Calculated properties

* wurtzite copper(I) iodide: PBEsol a 4.212 Å, lattice parameter c 6.937 Å, mass density 5.935 g/cm³, average nearest-neighbor distance ⟨d_NN⟩ 2.584 Å, shortest interatomic distance 2.584 Å; vs experimental value: a = 4.31 Å (hP4); CuI (F-43m): density = 5.63 g/cm³ (298 K)
* orthorhombic YSc₃AlN₅ (space group Imm2): PBEsol a 3.159 Å, unit-cell parameter b 4.545 Å, lattice parameter c 15.83 Å
* rock salt barium sulfide (space group Fm3̄m), P substitutional on S, site fraction 1/16: PBEsol a 6.370 Å, mean dopant-site bond length (CN = 6) 3.218 Å, change in cell volume per atom 0.399 %
* rutile GeO2 (space group P42/mnm): PBE a 4.486 Å, lattice parameter c 2.908 Å, mass density 5.937 g/cm³, average nearest-neighbor distance ⟨d_NN⟩ 1.901 Å, shortest interatomic distance 1.901 Å; vs experimental value: a = 4.396 Å (298 K, X-ray powder diffraction), density = 6.2777 g/cm³ (rutile, 298 K, X-ray density)